compound & space group & case & experimental value & theory & computed VBM–CBM gap [eV] \\
\hline
CdZn3O4 & R3m & +1.5% biaxial strain in the (0001) plane, other dimensions held & CdZn3O4 (alloy, P63mc): band gap = 2.46 eV (film, near-band-edge luminescence) & DFT-r2SCAN & 0.52 \\